DFT results

According to PBEsol, at 300 K with vibrations, NaZnBi intermetallic (P4/nmm) has a volume at 300 K with vibrations by PBEsol of 26.20 Å³ per atom. At the PBEsol, at 300 K with vibrations level, La₃Si₂As₂ (R3̄m) shows a volume at 300 K with vibrations by PBEsol of 25.41 Å³ per atom. At the PBEsol, at 300 K with vibrations level, LiCuAl (P-62m) shows a volume at 300 K with vibrations by PBEsol of 13.83 Å³ per atom. At the PBEsol, at 300 K with vibrations level, half-Heusler LiCdP (F-43m) shows a volume at 300 K with vibrations by PBEsol of 18.65 Å³ per atom. At the PBEsol, at 300 K with vibrations level, yttrium rhodium silicide (YRh₂Si₂) (I4/mmm) shows a volume at 300 K with vibrations by PBEsol of 16.11 Å³ per atom. According to PBEsol, at 300 K with vibrations, Cu₂ZnGa intermetallic (Pmmn) has a volume at 300 K with vibrations by PBEsol of 12.89 Å³ per atom. According to PBEsol, at 300 K with vibrations, Ce₃TiBi₅ intermetallic (P6₃/mcm) has a volume at 300 K with vibrations by PBEsol of 27.53 Å³ per atom. According to PBEsol, at 300 K with vibrations, Na3TbCd2Pb2 (Fmm2) has a volume at 300 K with vibrations by PBEsol of 26.07 Å³ per atom. At the PBEsol, at 300 K with vibrations level, La5Ru3Al2 (I213) shows a volume at 300 K with vibrations by PBEsol of 23.91 Å³ per atom. According to PBEsol, at 300 K with vibrations, ScAl2C2 (P-3m1) has a volume at 300 K with vibrations by PBEsol of 11.63 Å³ per atom. According to PBEsol, at 300 K with vibrations, Li₂Ti₃CuBi₃ intermetallic (P6₃/mcm) has a volume at 300 K with vibrations by PBEsol of 19.12 Å³ per atom. According to PBEsol, at 300 K with vibrations, yttrium palladium germanide (YPdGe) (Imm2) has a volume at 300 K with vibrations by PBEsol of 19.12 Å³ per atom. According to PBEsol, at 300 K with vibrations, PaTaMo₂ intermetallic (Fm3̄m) has a volume at 300 K with vibrations by PBEsol of 17.91 Å³ per atom. According to PBEsol, at 300 K with vibrations, YAlGe (Cmcm) has a volume at 300 K with vibrations by PBEsol of 20.07 Å³ per atom. As measured, it has a volume of 20.31 Å³/atom (diffraction). According to PBEsol, at 300 K with vibrations, lutetium palladium arsenide (LuPdAs) (P6̄2m) has a volume at 300 K with vibrations by PBEsol of 18.07 Å³ per atom. At the PBEsol, at 300 K with vibrations level, scandium niobium gallium silicide (ScNb₅Ga₂Si₂) (Amm2) shows a volume at 300 K with vibrations by PBEsol of 16.44 Å³ per atom. At the PBEsol, at 300 K with vibrations level, Li₃Tl₂Pb intermetallic (P3̄m1) shows a volume at 300 K with vibrations by PBEsol of 21.28 Å³ per atom. At the PBEsol, at 300 K with vibrations level, Cu2HgIn3 (Pmma) shows a volume at 300 K with vibrations by PBEsol of 20.57 Å³ per atom. According to PBEsol, at 300 K with vibrations, hafnium titanium nitride (HfTi₂N) (Cmmm) has a volume at 300 K with vibrations by PBEsol of 14.58 Å³ per atom. According to PBEsol, at 300 K with vibrations, ordered Ba₀.₂₅Sr₀.₇₅ (Pm3̄m) has a volume at 300 K with vibrations by PBEsol of 55.15 Å³ per atom. According to PBEsol, at 300 K with vibrations, LiZn₂ intermetallic (Cmmm) has a volume at 300 K with vibrations by PBEsol of 14.11 Å³ per atom. According to PBEsol, at 300 K with vibrations, nickel hydride (Ni₂H₃) (P3̄m1) has a volume at 300 K with vibrations by PBEsol of 5.95 Å³ per atom. According to PBEsol, at 300 K with vibrations, MoZn₉ intermetallic (P3̄m1) has a volume at 300 K with vibrations by PBEsol of 14.30 Å³ per atom. At the PBEsol, at 300 K with vibrations level, zirconium iridium hydride (Zr₅Ir₃H) (P6₃/mcm) shows a volume at 300 K with vibrations by PBEsol of 17.00 Å³ per atom.